Computed values

## SiI4 (space group #205)
vdW-DF-cx results
mean atomic volume: 40.7 Å³ per atom
observed: volume = 42.98 Å³/atom (diffraction)

## C15 ZrMo2 (space group Fd-3m)
HSE06+D3 results
mean atomic volume: 17.3 Å³ per atom
observed: volume = 18.15 Å³/atom (diffraction)

## hexagonal close-packed Os
revPBE results
single-crystal elastic constant C33: 805 GPa
single-crystal elastic constant C44: 251 GPa
single-crystal elastic constant C66: 251 GPa
observed: C33 = 819.9 GPa (single crystal, 300 K), C44 = 270 GPa (single crystal), C66 = 268 GPa (single crystal)

## orthorhombic GdFeO3
BEEF-vdW results
single-crystal elastic constant C33: 252 GPa
single-crystal elastic constant C44: 75.3 GPa
single-crystal elastic constant C66: 97.0 GPa